Calculated properties

Ba₂GdNbO₆ double perovskite (I4/m) | revPBE+D3 | spin moment at the Gd site: 6.77 Bohr magnetons
B2 GdRh | LAK | spin moment at the Gd site: 7.20 Bohr magnetons | spin moment at the Rh site: 0.73 Bohr magnetons
Gd₃Ga₅O₁₂ garnet | r2SCAN0 | spin moment at the Gd site: 6.92 Bohr magnetons
GdRh₂Si₂ (I4/mmm) | r2SCAN+D4 | spin moment at the Gd site: 7.14 Bohr magnetons
CsGdHgSe₃ (Cmcm) | DFT (LDA) | spin moment at the Gd site: 6.86 Bohr magnetons
NaCl-type GdAs | r2SCAN0 | spin moment at the Gd site: 7.07 Bohr magnetons
GdIn₃ (Pm-3m) | revPBE+D3 | spin moment at the Gd site: 7.01 Bohr magnetons
GdRu2 (P63/mmc) | DFT (r2SCAN) | spin moment at the Gd site: 7.19 Bohr magnetons | spin moment at the Ru site: 0.70 Bohr magnetons
cubic Laves phase GdPt₂ | optB86b-vdW | spin moment at the Gd site: 6.93 Bohr magnetons
GdVO₄ (I4₁/amd) | PBE0 | spin moment at the Gd site: 6.89 Bohr magnetons
GdFe₃(BO₃)₄ (R32) | HSEsol | spin moment at the Gd site: 6.90 Bohr magnetons | spin moment at the Fe site: 4.04 Bohr magnetons
Ca₄GdO(BO₃)₃ (Cm) | HSE06+D3 | spin moment at the Gd site: 6.84 Bohr magnetons
GdCd₄O(BO₃)₃ (Cm) | BLYP | spin moment at the Gd site: 6.78 Bohr magnetons
GdSi (Pnma) | r2SCAN0 | spin moment at the Gd site: 7.30 Bohr magnetons
CsGdZnTe₃ (Cmcm) | rev-vdW-DF2 | spin moment at the Gd site: 6.89 Bohr magnetons
GdN (Fm-3m) | B3LYP | spin moment at the Gd site: 6.93 Bohr magnetons [experiment: GdN (Fm-3m): ordered moment 7 μB (film, 79.4 nm, for Gd, SQUID saturation magnetisation)]
GdScS3 (Pnma) | PBE+D3 | spin moment at the Gd site: 6.89 Bohr magnetons
GdC2 (I4/mmm) | PBE+D3 | spin moment at the Gd site: 6.81 Bohr magnetons
gadolinium orthoferrite (GdFeO₃) | DFT (PBE) | spin moment at the Gd site: 6.79 Bohr magnetons | spin moment at the Fe site: 3.54 Bohr magnetons
CsGdCdSe3 (Cmcm) | hybrid DFT (HSE06) | spin moment at the Gd site: 7.01 Bohr magnetons
cubic Laves phase GdAl₂ | hybrid DFT (HSE06) | spin moment at the Gd site: 7.26 Bohr magnetons
Gd2O3 (Ia-3) | BEEF-vdW | spin moment at the Gd site: 6.82 Bohr magnetons
C15 GdIr₂ | optB86b-vdW | spin moment at the Gd site: 6.97 Bohr magnetons